Experiment gives unstrained Pd3Nb (I4/mmm) a volume of 14.90 Å³/atom (diffraction).
Task: estimate the r²SCAN+SOC result for D022 Pd3Nb ((110) in-plane biaxial strain of -1%).
Answer: volume 15.1 Å³ per atom

Task: estimate the HSE06 result for LiAuGe2 (P-6m2).
Answer: volume 34.1 Å³ per atom

Q: What does SevenNet-0 (machine-learned potential) give for V5Ni (Cmmm)?
A: The volume is 13.1 Å³ per atom.

Q: What does r²SCAN+D3(BJ) give for Zr3S2Se4 (#146)?
A: The volume is 24.7 Å³ per atom.

Q: What does EAM (force field) give for TiTa2W intermetallic (#5)?
A: The volume is 17.3 Å³ per atom.

Task: estimate the BEEF-vdW result for RbGaTe2 (I4/mcm).
Answer: volume 36.9 Å³ per atom

Task: estimate the SCAN+rVV10 result for GaSb4P2As3 (#119).
Answer: volume 27.4 Å³ per atom

Task: estimate the r²SCAN+rVV10 result for Y2NiZnSi2 (yttrium nickel zinc silicide) (#25) (P = 5 GPa).
Answer: volume 17.9 Å³ per atom

Q: What does r2SCAN give for Rb5AgO2Te (P4/mmm)?
A: The volume is 34.1 Å³ per atom.

Task: estimate the r2SCAN result for TiRh2 (Cmmm) (+1% biaxial strain in the (001) plane).
Answer: volume 14.4 Å³ per atom

Task: estimate the PBEsol result for ordered PbSe0.25Te0.75 (#123).
Answer: volume 32.3 Å³ per atom

Q: What does SevenNet-l3i5 (machine-learned potential) give for LaAgGa2Al intermetallic (#44)?
A: The volume is 21.3 Å³ per atom.

Q: What does PET-OMat-S (machine-learned potential) give for Cs2P2SO5 (#44) ((001) in-plane biaxial strain of +2%)?
A: The volume is 26.3 Å³ per atom.

As measured, unstrained SiO2 (C2221) has a volume of 15.08 Å³/atom (diffraction).
Task: estimate the PET-OMAD-S+D3(BJ) (machine-learned potential) result for orthorhombic tridymite (silicon(IV) oxide) (#20) (-0.8% uniaxial deformation along [100]).
Answer: volume 14.2 Å³ per atom

Task: estimate the OFR2 result for NiAs-type scandium monotelluride ((11-20) in-plane biaxial strain of +2%).
Answer: volume 25.4 Å³ per atom

Q: What does r2SCAN give for Hf2N2Se (#194)?
A: The volume is 14.9 Å³ per atom.

Experiment gives AuCu3 (Pm-3m) a volume of 13.08 Å³/atom (diffraction).
Task: estimate the EAM (force field) result for AuCu3 intermetallic (#47).
Answer: volume 13.3 Å³ per atom

Task: estimate the PBEsol result for ZnY3N (zinc yttrium nitride) (#221).
Answer: volume 21.0 Å³ per atom

Task: estimate the r2SCAN result for BaCaTe2 (R3m).
Answer: volume 38.0 Å³ per atom

In experiments on unstrained ZnSnAs2 (I-42d), the volume is 25.04 Å³/atom (diffraction).
Q: What does optPBE-vdW give for chalcopyrite ZnSnAs2 (I-42d) (+0.5% biaxial strain in the (001) plane)?
A: The volume is 26.9 Å³ per atom.

Task: estimate the WC result for VAsP (#12).
Answer: volume 14.9 Å³ per atom

Q: What does HSE06 give for InZrCu4 intermetallic (#216)?
A: The volume is 14.9 Å³ per atom.

Q: What does PBEsol give for ordered Cd0.25Mg0.75O (#166)?
A: The volume is 10.3 Å³ per atom.

Q: What does r2SCAN give for V4WCr intermetallic (#123)?
A: The volume is 13.3 Å³ per atom.